* YAlO3 (Imma), +1% biaxial strain in the (001) plane: DFT (PBEsol) a 5.249 Å, lattice parameter b 7.489 Å, c 5.211 Å, volumetric mass density 5.314 g/cm3, average nearest-neighbor distance 1.962 Å, minimum distance from Al to its nearest neighbors 1.889 Å; vs lab value: unstrained YAlO3 (orthorhombic perovskite, Pnma): density 5.35 g/cm³
* Cu1 Ga1 Se1 Te1 (I212121): DFT (PBEsol) a 5.777 Å, lattice parameter b 5.792 Å, c 11.51 Å, volumetric mass density 5.864 g/cm3, average nearest-neighbor distance 2.452 Å
* ordered Mg2Cd0.5Zn0.5As2 (Pm), (100)-plane biaxial strain: -0.5%: DFT (PBEsol) a 6.694 Å, lattice parameter b 4.212 Å, c 7.258 Å, volumetric mass density 4.664 g/cm3, average nearest-neighbor distance 2.627 Å, minimum distance from Cd to its nearest neighbors 2.666 Å
* F6 O4 Pb1 Zr3 (Fm-3m), under 4 GPa: DFT (PBEsol) a 10.82 Å, volumetric mass density 6.911 g/cm3, average nearest-neighbor distance 2.164 Å, minimum distance from O to its nearest neighbors 2.125 Å, d_max from O to its first coordination shell 2.125 Å, dilatation ΔV/V -2.184 %
* niobium tungsten telluride (NbWTe4) (P-6m2), uniaxially strained by -1% along [1-100]: rev-vdW-DF2 a 3.576 Å, c 13.93 Å, volumetric mass density 8.418 g/cm3, average nearest-neighbor distance 2.763 Å, minimum distance from Te to its nearest neighbors 2.740 Å, d_max from Te to its first coordination shell 2.794 Å
* Ge1 N4 Si2 (Cc): DFT (PBE) a 6.600 Å, lattice parameter b 9.424 Å, c 5.741 Å, volumetric mass density 4.196 g/cm3, average nearest-neighbor distance 1.768 Å, β (conventional cell) 125.0 deg
* Pt3 S1 Se5 (P3m1), (0001)-plane biaxial strain: +3%: PBE+D3(BJ) a 3.853 Å, c 13.75 Å, volumetric mass density 9.506 g/cm3, average nearest-neighbor distance 2.529 Å, minimum distance from Pt to its nearest neighbors 2.481 Å, d_max from Pt to its first coordination shell 2.545 Å
* strontium nickel aluminum oxide (Sr2NiAl6O12) (R-3): PBE+U a 7.930 Å, c 15.41 Å
* yttrium scandium nitride (YSc2N3) (C2/m), C2/m ordering, 50% unlike pairs: DFT (PBE) a 17.06 Å, lattice parameter b 3.286 Å, c 5.706 Å, volumetric mass density 4.865 g/cm3, average nearest-neighbor distance 2.273 Å, β (conventional cell) 109.5 deg
* RuNi intermetallic (R-3m), (0001)-plane biaxial strain: -0.75%: DFT (PBE) a 2.600 Å, c 12.68 Å, volumetric mass density 10.73 g/cm3, average nearest-neighbor distance 2.592 Å, minimum distance from Ru to its nearest neighbors 2.592 Å, d_max from Ru to its first coordination shell 2.600 Å
* rhenium molybdenum oxide (Re2MoO9) (P4/mmm), (110)-plane biaxial strain: +3%: DFT-LDA a 3.767 Å, c 11.61 Å, volumetric mass density 6.178 g/cm3, average nearest-neighbor distance 1.889 Å, minimum distance from Mo to its nearest neighbors 1.884 Å, d_max from Mo to its first coordination shell 1.978 Å
* AgCu5Sn2 intermetallic (Pm), uniaxially strained by +1.6% along [001]: DFT-LDA a 4.779 Å, lattice parameter b 4.269 Å, c 5.567 Å, volumetric mass density 9.695 g/cm3, average nearest-neighbor distance 2.605 Å, minimum distance from Sn to its nearest neighbors 2.690 Å
* strontium calcium fluoride (Sr2CaF6) (Immm): DFT (PBEsol) a 3.998 Å, lattice parameter b 5.657 Å, c 11.95 Å, volumetric mass density 4.046 g/cm3, average nearest-neighbor distance 2.399 Å, minimum distance from F to its nearest neighbors 2.368 Å
* yttrium scandium tantalum oxide (YScTa2O8) (P2), uniaxially strained by -0.75% along [100]: DFT-LDA a 4.927 Å, lattice parameter b 5.537 Å, c 5.142 Å, volumetric mass density 7.404 g/cm3, average nearest-neighbor distance 1.953 Å, minimum distance from Y to its nearest neighbors 2.171 Å
* lead bromide (PbBr2) (Cmce), (001)-plane biaxial strain: -0.5%: rev-vdW-DF2 a 4.438 Å, lattice parameter b 7.484 Å, c 13.01 Å, volumetric mass density 5.643 g/cm3, average nearest-neighbor distance 3.048 Å, minimum distance from Br to its nearest neighbors 3.048 Å; vs lab value: unstrained PbBr2 (Pnma): density 6.67 g/cm³
* tantalum vanadium carbide (Ta3VC4) (P21/m): DFT (PBEsol) a 5.359 Å, lattice parameter b 3.098 Å, c 10.25 Å, volumetric mass density 12.71 g/cm3, average nearest-neighbor distance 2.160 Å, β (conventional cell) 99.80 deg
* titanium platinum silicide (TiPtSi) (Pnma), (010)-plane biaxial strain: -1%: DFT (PBEsol) a 6.239 Å, lattice parameter b 3.816 Å, c 7.252 Å, volumetric mass density 10.43 g/cm3, average nearest-neighbor distance 2.446 Å, minimum distance from Si to its nearest neighbors 2.368 Å; vs lab value: TiPtSi (Pnma): a = 6.336, b = 3.802, c = 7.337 Å (powder XRD, on the paper's own axes)
* Ge1 Ni1 Pt1 Si1 (Pm), under 5 GPa: DFT (PBEsol) a 5.404 Å, lattice parameter b 3.461 Å, c 5.808 Å, volumetric mass density 10.84 g/cm3, average nearest-neighbor distance 2.337 Å, minimum distance from Pt to its nearest neighbors 2.362 Å
* terbium chromium boride (TbCrB2) (Imma): DFT (PBE) a 4.036 Å, lattice parameter b 5.253 Å, c 10.14 Å
* Ge (P43212): DFT (PBE) a 6.025 Å, c 7.123 Å, volumetric mass density 5.597 g/cm3, average nearest-neighbor distance 2.521 Å, smallest separation between any germanium atom and another atom 2.521 Å; vs lab value: a = 5.933, c = 6.98 Å (ST12 tetragonal (Ge-III), powder XRD), density 5880 kg/m³ (γ, tP12, metastable, decompressed from high pressure)
* C3 Ge2 Nb1 Si4 (P3m1): DFT (PBEsol) a 3.025 Å, c 17.25 Å, volumetric mass density 4.698 g/cm3, average nearest-neighbor distance 2.081 Å, minimum distance from C to its nearest neighbors 1.844 Å, d_max from C to its first coordination shell 1.926 Å
* Cd4 Se3 Te3 Zn2 (Cm), uniaxially strained by -2.4% along [010]: DFT (PBE) a 16.49 Å, lattice parameter b 4.308 Å, c 10.67 Å, volumetric mass density 5.459 g/cm3, average nearest-neighbor distance 2.622 Å, minimum distance from Zn to its nearest neighbors 2.474 Å
* ordered SrZr0.5Ti0.5O3 (Amm2): DFT (PBE) a 4.074 Å, lattice parameter b 8.090 Å, c 8.145 Å, volumetric mass density 5.077 g/cm3, average nearest-neighbor distance 2.130 Å
* gallium aluminum oxide (GaAlO3) (R3c), (0001)-plane biaxial strain: -0.75%: DFT (PBEsol) a 4.854 Å, c 13.27 Å, volumetric mass density 5.327 g/cm3, average nearest-neighbor distance 1.877 Å, minimum distance from O to its nearest neighbors 1.869 Å, d_max from O to its first coordination shell 2.087 Å
* aluminum tantalum oxide (AlTaO4) (Cmmm): DFT (PBEsol) a 6.388 Å, lattice parameter b 6.518 Å, c 2.983 Å, volumetric mass density 7.270 g/cm3, average nearest-neighbor distance 1.943 Å, minimum distance from O to its nearest neighbors 1.930 Å; vs lab value: AlTaO4 (alumotantite, Pbcn): density 7.47 g/cm³
* MnFe2Pd3Ni6 intermetallic (Pm), uniaxially strained by -1.5% along [001]: DFT (PBEsol) a 5.128 Å, lattice parameter b 3.648 Å, c 7.974 Å, volumetric mass density 9.794 g/cm3, average nearest-neighbor distance 2.473 Å, minimum distance from Pd to its nearest neighbors 2.495 Å
* ordered Na0.5Li0.5FeF3 (Amm2), magnetic ordering: ferromagnetic: DFT (PBEsol) a 7.400 Å, lattice parameter b 2.833 Å, c 10.18 Å, volumetric mass density 3.979 g/cm3, average nearest-neighbor distance 2.072 Å
* LiC (Immm), +2% biaxial strain in the (010) plane: DFT (PBEsol) a 3.644 Å, lattice parameter b 4.795 Å, c 5.412 Å, volumetric mass density 1.331 g/cm3, average nearest-neighbor distance 1.725 Å, minimum distance from C to its nearest neighbors 1.259 Å; vs lab value: LiC (Immm): a = 3.652, b = 4.831, c = 5.434 Å (diffraction, on the paper's own axes); unstrained LiC (orthorhombic, Immm): density 1.3 g/cm³
* RuCoNi2 intermetallic (Cc): DFT (PBE) a 5.118 Å, lattice parameter b 8.892 Å, c 4.816 Å, volumetric mass density 9.827 g/cm3, average nearest-neighbor distance 2.502 Å, β (conventional cell) 121.2 deg
* strontium ruthenium oxide (SrRuO3) (Cmcm), under 20 GPa: DFT (PBEsol) a 3.133 Å, lattice parameter b 9.464 Å, c 7.272 Å, volumetric mass density 7.292 g/cm3, average nearest-neighbor distance 2.038 Å, minimum distance from O to its nearest neighbors 1.891 Å; vs lab value: SrRuO3 (orthorhombic, Pnma) at ambient pressure: density 6.484 g/cm³
* As1 Cd1 Cl1 Pb1 (P3m1), under 1.5 GPa: rev-vdW-DF2 a 3.515 Å, c 19.49 Å, volumetric mass density 6.849 g/cm3, average nearest-neighbor distance 2.844 Å, minimum distance from Pb to its nearest neighbors 2.850 Å, d_max from Pb to its first coordination shell 3.515 Å
* ordered Cd0.5Hg0.5Te (R3m): DFT (PBEsol) a 4.594 Å, c 22.45 Å, volumetric mass density 6.898 g/cm3, average nearest-neighbor distance 2.808 Å